Calculated properties

GGA-PBE predicts that rhombohedral As₂Ga₂Mg in R-3m (remark: without LO-TO splitting) has a highest optical phonon frequency at Γ of 257 1/cm. GGA-PBEsol gives trigonal ordered Sn₀.₂₅Ge₀.₇₅ in P3m1 (+4.5% shear, axes [1-100] and [11-20]) (remark: without LO-TO splitting) a highest optical phonon frequency at Γ of 271 1/cm. PET-OMAD-S (machine-learned potential) gives Hg6Sn2Se7Te in Pm (remark: without LO-TO splitting) a highest optical phonon frequency at Γ of 167 1/cm. rigid-ion Morse (force field) gives orthorhombic ordered Sn₀.₅Ge₀.₅O₂ in Cmmm (uniaxial strain ε = +1% along [100]) (remark: without LO-TO splitting) a highest optical phonon frequency at Γ of 909 1/cm. GGA-PBE gives V6PtSi in Pm-3 (remark: without LO-TO splitting) a highest optical phonon frequency at Γ of 315 1/cm. PET-OMat-S (machine-learned potential) gives hexagonal Al₆CoPt in P-6m2 (remark: without LO-TO splitting) a highest optical phonon frequency at Γ of 399 1/cm. GGA-PBEsol predicts that tetragonal AgGa₂LiS₄ in I-42m (remark: without LO-TO splitting) has a highest optical phonon frequency at Γ of 409 1/cm. GGA-PBE predicts that rhombohedral Be₃HgS₂Te₂ in R3m (remark: without LO-TO splitting) has a highest optical phonon frequency at Γ of 587 1/cm. SevenNet-l3i5 (machine-learned potential) predicts that hexagonal AlNO₄ in P6₃mc (remark: without LO-TO splitting) has a highest optical phonon frequency at Γ of 1190 1/cm. GGA-PBEsol predicts that calcite-type aluminum orthoborate in R-3c (remark: without LO-TO splitting) has a highest optical phonon frequency at Γ of 1246 1/cm. PET-OMat-S (machine-learned potential) predicts that W3MoSi8 in P2/m (remark: without LO-TO splitting) has a highest optical phonon frequency at Γ of 429 1/cm. SevenNet-l3i5+D3(BJ) (machine-learned potential) predicts that HfSi5N8 in R-3m (remark: without LO-TO splitting) has a highest optical phonon frequency at Γ of 942 1/cm. MACE-MPA-0 (machine-learned potential) gives ZrMoCS in P-6m2 (remark: without LO-TO splitting) a highest optical phonon frequency at Γ of 421 1/cm. GGA-PBE gives InAl2PAs2 in Imm2 (remark: without LO-TO splitting) a highest optical phonon frequency at Γ of 413 1/cm. MACE-MPA-0 (machine-learned potential) predicts that tetragonal ordered Hf₀.₂₅Zr₀.₅Ti₀.₂₅S₂ in I-42m (remark: without LO-TO splitting) has a highest optical phonon frequency at Γ of 332 1/cm. GFN1-xTB (tight binding) gives hexagonal titanium monosulfide in P-6m2 (uniaxial strain ε = +2% along [0001]) (remark: without LO-TO splitting) a highest optical phonon frequency at Γ of 280 1/cm. GFN1-xTB (tight binding) gives a sheet of WMoSe4 (+2% biaxial strain in its plane) (remark: without LO-TO splitting) a highest optical phonon frequency at Γ of 300 1/cm. SevenNet-l3i5 (machine-learned potential) gives monoclinic Ge₂NiPd in P2₁/m (remark: without LO-TO splitting) a highest optical phonon frequency at Γ of 249 1/cm. PET-OMat-S (machine-learned potential) gives tetragonal AgFe₆Pt in P4/mmm (remark: doubtful: it relaxed to a cell whose proportions differ from the given one's by over 8%; without LO-TO splitting) a highest optical phonon frequency at Γ of 257 1/cm. GGA-PBEsol predicts that hexagonal Na3Sb in P63/mmc (+1.6% biaxial strain in the (0001) plane) (remark: without LO-TO splitting) has a highest optical phonon frequency at Γ of 198 1/cm. PET-OMat-S (machine-learned potential) predicts that hcp Hf in P63/mmc (remark: without LO-TO splitting) has a highest optical phonon frequency at Γ of 97 1/cm. MACE-MPA-0 (machine-learned potential) gives rhombohedral Cr₄MgTe₈ in R-3m (remark: without LO-TO splitting) a highest optical phonon frequency at Γ of 216 1/cm. GGA-PBEsol predicts that cubic scandium dihydride in Fm-3m (at the lattice parameters of LuH₂) (remark: without LO-TO splitting) has a highest optical phonon frequency at Γ of 1045 1/cm. PBE+U+D3(BJ) gives trigonal ordered CuIn₀.₅Ga₀.₅O₂ in P-3m1 (remark: without LO-TO splitting) a highest optical phonon frequency at Γ of 703 1/cm. bond-order (force field) predicts that Cd2SeTe in P3m1 (+0.8% biaxial strain in the (0001) plane) (remark: without LO-TO splitting) has a highest optical phonon frequency at Γ of 213 1/cm. DFT-LDA gives rocksalt silver chloride (under biaxial strain of +1% in the (001) plane) (remark: without LO-TO splitting) a highest optical phonon frequency at Γ of 148 1/cm. Experiment gives unstrained AgCl (Fm-3m) a highest zone-centre phonon of 119 cm⁻¹ (25 K, far-infrared reflection). GGA-PBEsol gives In2GaAlO4 in P-3m1 (remark: without LO-TO splitting) a highest optical phonon frequency at Γ of 702 1/cm. Stillinger-Weber (force field) predicts that trigonal Hg₃S₂Se in P3m1 (remark: without LO-TO splitting) has a highest optical phonon frequency at Γ of 343 1/cm. PBE+D3 predicts that a two-dimensional crystal of Al₂BN₃ (remark: without LO-TO splitting) has a highest optical phonon frequency at Γ of 1130 1/cm. MACE-MPA-0 (machine-learned potential) gives trigonal Be₃HgS₃Se in P3m1 (remark: without LO-TO splitting) a highest optical phonon frequency at Γ of 575 1/cm. PET-OMat-S (machine-learned potential) gives tetragonal CoNi₄Si₁₀ in I4/mmm (remark: without LO-TO splitting) a highest optical phonon frequency at Γ of 394 1/cm. PET-OMat-S (machine-learned potential) gives rhombohedral ordered Ge₀.₇₅Si₀.₂₅ in R3m (+1.2% shear, axes [0001] and [11-20]) (remark: without LO-TO splitting) a highest optical phonon frequency at Γ of 382 1/cm.